Calculated properties

| crystal | symmetry | system | measured | theory | volume [Å³ per atom] |
|---|---|---|---|---|---|
| FrCsPtH2 | P4/mmm | 2 + 2 superlattice | - | GGA-PBEsol | 25.4 |
| Zn2Cd2SSeTe2 | C2 | 1 + 1 superlattice | - | GGA-PBEsol | 26.8 |
| Pd₅Pt₅Ru₂ | Pmmm, No. 47 | superlattice with 1/1 periodicity | - | GAM | 15.5 |
| c-TiS₂ | - | - | TiS2 (C2/m): volume = 39.12 Å³/atom (diffraction) | r²SCAN | 19.7 |
| Fe₃Pd₄Ni | I4/mmm, No. 139 | - | - | r²SCAN | 13.5 |
| hcp In | - | - | In (I4/mmm): volume = 25.49 Å³/atom (diffraction) | r²SCAN | 26.5 |
| SnS₂ | I4̄2d, No. 122 | - | - | WC | 27.5 |
| AgAu | Pmma, No. 51 | superlattice with 3/3 periodicity | - | GGA-PBEsol | 16.8 |
| LaAgIn₃ | I4mm, No. 107 | - | - | r²SCAN | 25.6 |
| Ga₂AlInPAs₃ | Pm, No. 6 | superlattice with 1/1 periodicity | - | GGA-PBEsol | 23.3 |
| layered LiNbO₂ | - | - | volume = 9.66 Å³/atom (diffraction) | GGA-PBEsol | 9.4 |
| TaCu₂Pd | Pmmn, No. 59 | - | - | EAM (force field) | 13.8 |
| Hf4CuZnGa2 | R-3m | - | - | GGA-PBEsol | 17.3 |
| LaCuAuGaGe | Imm2, No. 44 | superlattice with 1/1 periodicity | - | vdW-DF3-opt2 | 19.4 |
| ordered Mo₀.₅W₀.₅Ge₂ | Cmme, No. 67 | superlattice with 2/2 periodicity | - | LDA | 14.6 |
| MnPtSe₂S₂ | P2/m, No. 10 | superlattice with 4/4 periodicity | - | rev-vdW-DF2 | 19.2 |
| BaPt₂BiSb | P2₁/m, No. 11 | - | - | PET-MAD-S 1.6 (machine-learned potential) | 25.3 |
| Ti₁₀VCr | P6̄2m, No. 189 | superlattice with 1/1 periodicity | - | SevenNet-0 (machine-learned potential) | 16.6 |
| MgCdScN | P2/c, No. 13 | superlattice with 2/2 periodicity | - | PET-MAD-S 1.6 (machine-learned potential) | 17.7 |
| Li₂Se₂AsPS₂ | Pm, No. 6 | superlattice with 3/3 periodicity | - | PET-MAD-S 1.6 (machine-learned potential) | 20.3 |
| Ir₄GaSn₂Pb | P6̄m2, No. 187 | superlattice with 1/1 periodicity | - | GGA-PBEsol | 18.9 |
| CdHgSn₂Se₂ | Pccm, No. 49 | superlattice with 1/1 periodicity | - | r²SCAN | 27.0 |
| PdTe2 | P-3m1 | - | volume = 23.90 Å³/atom (113 K, diffraction) | HSE06+D3(BJ) | 22.8 |
| BaSrAu2Si2 | P-6m2 | 2 + 2 superlattice | - | GGA-PBEsol | 25.0 |